Simulation summary

At the r²SCAN level, lithium indate in #156 (in the LiGaO2 lattice) shows a calculated smallest direct gap of 0.947 eV. According to GW (G0W0 from PBE), PbHgSe2 in #156 has a calculated smallest direct gap of 0.845 eV. According to HSE06, CdHgS2 in Pmn21 has a calculated smallest direct gap of 0.811 eV. According to LDA, HfZr3O8 in Amm2 (+2.25% uniaxial strain along [010]) has a calculated smallest direct gap of 3.969 eV. At the HSE06@PBE level, Ba2ZnMoO6 in Fm-3m (-0.75% biaxial strain in the (001) plane) shows a calculated smallest direct gap of 4.209 eV. At the r²SCAN level, Pb2CaMoO6 in #225 (in the Ba2CaMoO6 lattice) shows a calculated smallest direct gap of 2.037 eV. At the LDA level, trigonal tellurium in #152 (remark: doubtful: the gap is so narrow that the bands may be crossed or inverted) shows a calculated smallest direct gap of 0.039 eV. In experiments on Te (P3121), the band gap is 0.34 eV (hexagonal). At the HSE06@PBE level, MgZnO2 in #51 (biaxially strained by +2% in the (100) plane, cell otherwise fixed) shows a calculated smallest direct gap of 3.834 eV. As measured, MgZnO2 (alloy, P63mc) has a band gap of 4.5 eV (film).